{"compound": "Ta12FeOs3", "space_group": "I4/mmm", "method": "MACE-MPA-0 (machine-learned potential)", "formation energy per atom [eV/atom]": -0.22}
{"compound": "Pt₅ZnP (platinum zinc phosphide)", "space_group": "P4/mmm, #123", "system": "at p = 5 GPa", "method": "r²SCAN", "V/N [Å3/atom]": 14.7}
{"compound": "ordered Sr₀.₂Ca₀.₈Ag", "space_group": "P4/mmm, #123", "method": "WC", "DOS within ~0.2 eV of EF [states/eV per atom]": 0.692}
{"compound": "ilmenite-type CaSnO₃", "method": "rigid-ion Morse (force field)", "V/N [Å3/atom]": 13.4, "observed": "volume = 13.29 Å³/atom (diffraction)"}
{"compound": "CsMg₃ZnPAs₂", "space_group": "Pmm2, #25", "system": "(010) biaxial strain, ε = -0.5%", "method": "GW (G0W0 from r2SCAN)", "calculated band gap Eg [eV]": 1.97}
{"compound": "Cs₂CAs₂", "space_group": "I4/mmm, #139", "method": "TASK", "electron effective mass m* [mₑ]": 1.00}
{"compound": "HfWSi₂C₄", "space_group": "P3m1, #156", "system": "ordering with P3m1 symmetry, 30% of pairs unlike", "method": "PET-OMAD-S (machine-learned potential)", "C44 [GPa]": 33.95, "highest zone-center phonon frequency of the computed cell [cm⁻¹]": 874.4, "relative energy taking the P3m1 atomic ordering with 20% unlike-species pairs as zero [meV per atom]": 54.35, "νH": 0.346, "polycrystalline P-wave velocity [km s⁻¹]": 6.024, "transverse sound velocity vt of the polycrystalline aggregate [km s⁻¹]": 2.920}
{"compound": "ZrSnPtSe₆ (zirconium tin platinum selenide)", "space_group": "P3m1, #156", "system": "(0001) biaxial strain, ε = +3%", "method": "r2SCAN+D3(BJ)", "V/N [Å3/atom]": 25.0}